First-principles data

At the HSE06 level, the (10-10) facet of In1 N3 Sc2 (P-3m1) (11.1 Å slab) shows a calculated bandgap energy of 0.84 eV. At the HSE06@PBE level, the (010) facet of As1 Ga1 In2 P2 (Imm2) (6.1 Å slab) shows a calculated bandgap energy of 0.98 eV. At the LDA level, a 2D slab of Bi1 Sb1 Sn1 Te4 (R3m) (2L) shows a calculated bandgap energy of 0.41 eV. At the PBE+D3(BJ) level, Cu2 Hg1 I4 (P-42m) shows a calculated bandgap energy of 0.26 eV. As measured, Cu2 Hg1 I4 (I-42m) has a band gap of 1.96 eV (film, optical measurement). At the LAK level, rock-salt SnSe (Fm-3m) shows a calculated bandgap energy of 0.00 eV. As measured, SnSe (Pnma) has a band gap of 0.9 eV (approximate). At the HSE06@PBE level, F8 Pd1 Pt1 (C2) shows a calculated bandgap energy of 2.27 eV. At the PBE+D3(BJ) level, ordered In0.75Ga0.25S (Pm) shows a calculated bandgap energy of 0.81 eV. At the HSE06 level, KLiTaNbO6 (C2) shows a calculated bandgap energy of 5.39 eV. According to LDA (VWN), a 2D slab of α-SnO (P4/nmm) (3L) has a calculated bandgap energy of 0.68 eV. Measurements on SnO (P4/nmm) find an optical gap of 4.2 eV (nanostructure, 1 layer, electron energy-loss onset). According to PBEsol, Ga1 O3 Sc1 (R32) has a calculated bandgap energy of 3.84 eV. According to HSE06@PBE, Ag4 Ba1 O4 Sr1 (I-4m2) has a calculated bandgap energy of 2.85 eV. At the PBE0 level, ordered Mg0.5Cd0.5O (P-4m2) shows a calculated bandgap energy of 3.23 eV.